PBEsol+SOC run on digadolinium carbide (#166), uniaxial strain ∥ [0001]: -3% finished: net magnetic moment = 5.09 μB/atom; vs measured: unstrained Gd2C (anti-CdCl2-type layered rhombohedral, R-3m): saturation moment per atom 5.2 μB (single crystal, 2 K, vibrating sample magnetometry)
DFT-HSE06 run on B2CS (#122) finished: calculated smallest direct gap = 2.237 eV, hole mass (harmonic mean over directions) = 0.325 m_e
DFT-HSE06 run on WPS5 (C2/c) finished: calculated band gap = 0.00 eV
BLYP run on PdNiSn4 (#123), uniaxial strain ∥ [001]: +0.75% finished: volume = 24.2 Å³/atom